Task: estimate the rVV10 result for the (11-20) surface plane of trigonal CIn2S (P3m1) (7.6 Å film).
Answer: calculated direct gap Eg,dir 0.509 eV

Task: estimate the LDA (VWN) result for a sheet of rhombohedral zinc cadmium chloride Zn3CdCl8 (R-3m) (2 layers).
Answer: calculated direct gap Eg,dir 3.926 eV

Q: What does r2SCAN give for the (10-10) surface of wurtzite MgSe (P63mc) (14.6 Å film)?
A: The calculated direct gap Eg,dir is 3.225 eV.
When bulk MgSe (zinc blende, F-43m) is measured, the band gap is 4.05 eV (300 K).

Q: What does HSE06 give for the (11-20) surface plane of rhombohedral CdHgSSe (R3m) (8.6 Å film)?
A: The calculated direct gap Eg,dir is 1.823 eV.

Task: estimate the PBEsol result for Al4P2AsSb (R3m).
Answer: calculated direct gap Eg,dir 0.654 eV

Task: estimate the PBE result for the (11-20) surface plane of trigonal AlAsGaSb (P3m1) (8.5 Å film).
Answer: calculated direct gap Eg,dir 1.156 eV

Task: estimate the rev-vdW-DF2 result for a sheet of rhombohedral CdCl6Si (R3) (2 layers).
Answer: calculated direct gap Eg,dir 3.642 eV

Task: estimate the PBEsol result for the (10-10) surface plane of alpha-F3Ga (5.7 Å film).
Answer: calculated direct gap Eg,dir 3.671 eV
Experimentally, bulk F3Ga (R-3c) has a band gap of 9.8 eV.

Task: estimate the PBEsol result for the (10-10) surface plane of wurtzite InN (P6_3mc) (12.3 Å film).
Answer: calculated direct gap Eg,dir 0.215 eV
In the lab, bulk InN (P63mc) shows a band gap of 0.7 eV (approximate).

Q: What does HSE06@PBE give for a sheet of monoclinic In4SSe2Te (Cm) (2 layers)?
A: The calculated direct gap Eg,dir is 1.600 eV.

Task: estimate the r2SCAN result for the (001) surface plane of anatase HfO2 (13.1 Å film).
Answer: calculated direct gap Eg,dir 4.248 eV
Experiment gives bulk HfO2 (phase not stated) a smallest direct gap of 5.9 eV.

Task: estimate the LAK result for tetragonal Pb2SSe (P4mm).
Answer: calculated direct gap Eg,dir 0.778 eV
Experiment gives PbS0.5Se0.5 (alloy, Fm-3m) a band gap of 0.33 eV (300 K).

Task: estimate the revTPSS result for cubic OSSn (P2_13).
Answer: calculated direct gap Eg,dir 0.495 eV

Task: estimate the LDA result for a sheet of orthorhombic GeSe2Sn (Pmc2_1) (1 layer).
Answer: calculated direct gap Eg,dir 1.123 eV

Q: What does HSE06 give for the (11-20) surface plane of trigonal strontium bismuth oxide SrBi2O6 (P-31m) (11.1 Å film)?
A: The calculated direct gap Eg,dir is 2.387 eV.

Task: estimate the HSE06@PBE result for a sheet of rhombohedral In2SSe (R3m) (1 layer).
Answer: calculated direct gap Eg,dir 2.530 eV

Q: What does HSE06 give for a sheet of orthorhombic Ge2SSe (Pmc2_1) (2 layers)?
A: The calculated direct gap Eg,dir is 1.906 eV.
When bulk Ge2SSe (alloy, Pnma) is measured, the smallest direct gap is 1.38 eV (polarised absorption and photoreflectance).

Q: What does PBEsol give for the (010) surface plane of orthorhombic titanium oxide TiO2 (Pnma) (5.6 Å film)?
A: The calculated direct gap Eg,dir is 3.530 eV.
In experiments on bulk TiO2 (anatase, I41/amd), the smallest direct gap is 3.5 eV.

Q: What does HSE06 give for SnSb2Te4 (R-3m)?
A: The calculated direct gap Eg,dir is 0.475 eV.

Task: estimate the HSE06@PBE result for the (110) surface plane of thortveitite-type Ge2In2O7 (15.7 Å film).
Answer: calculated direct gap Eg,dir 3.623 eV
Experimentally, bulk Ge2In2O7 (C2/m) has a band gap of 4.43 eV.

Task: estimate the PBE0@PBE result for the (110) surface plane of tetragonal O2Si (I-4) (12.5 Å film).
Answer: calculated direct gap Eg,dir 6.396 eV
Measurements on bulk O2Si (P42/mnm) find an optical gap of 8.75 eV (single crystal, 290 K, optical absorption threshold).

Q: What does HSE06+D3(BJ) give for the (11-20) surface of CdZnO2 (P3m1) (10.1 Å film)?
A: The calculated direct gap Eg,dir is 2.019 eV.

Task: estimate the PBEsol+D3 result for a sheet of rhombohedral BiI3 (R-3) (3 layers).
Answer: calculated direct gap Eg,dir 2.361 eV
When bulk BiI3 (R-3) is measured, the smallest direct gap is 1.96 eV (single crystal, spectroscopic ellipsometry).

Q: What does PBE+D3 give for a sheet of tetradymite-type Sb2SeTe2 (1 layer)?
A: The calculated direct gap Eg,dir is 1.004 eV.
Measurements on bulk Sb2SeTe2 (R-3m) find a band gap of 0.34 eV (296 K, optical transmission).

Q: What does HSE06@PBE give for a sheet of monoclinic hafnium zirconium selenide Hf2ZrSe6 (C2/m) (1 layer)?
A: The calculated direct gap Eg,dir is 1.447 eV.

Q: What does BLYP give for the (100) surface plane of orthorhombic GeHfO4 (Cmmm) (13.2 Å film)?
A: The calculated direct gap Eg,dir is 1.097 eV.

Task: estimate the HSE06 result for the (001) surface plane of rock salt FRb (11.5 Å film).
Answer: calculated direct gap Eg,dir 6.515 eV
Experiment gives bulk FRb (Fm-3m) a band gap of 10.3 eV.

Task: estimate the HSE06@PBE result for the (11-20) surface plane of trigonal GeSeSn2Te2 (P3m1) (8.5 Å film).
Answer: calculated direct gap Eg,dir 1.279 eV

Q: What does HSE06 give for α-alane (AlH3)?
A: The calculated direct gap Eg,dir is 3.847 eV.
Experiment gives it an optical gap of 3.72 eV (powder, UV-vis diffuse reflectance absorption edge).

Q: What does BLYP give for the (001) surface plane of tetragonal scheelite BiO4V (11.6 Å film)?
A: The calculated direct gap Eg,dir is 2.151 eV.

Q: What does HSE06 give for a sheet of monoclinic AsBrSb4Te4 (Cm) (2 layers)?
A: The calculated direct gap Eg,dir is 0.495 eV.

Q: What does PBEsol give for the (11-20) surface plane of rhombohedral gallium aluminum oxide GaAlO3 (R3m) (10.8 Å film)?
A: The calculated direct gap Eg,dir is 2.358 eV.
In experiments on GaAlO3 (alloy, R-3c), the band gap is 6.45 eV (film, XPS energy-loss onset).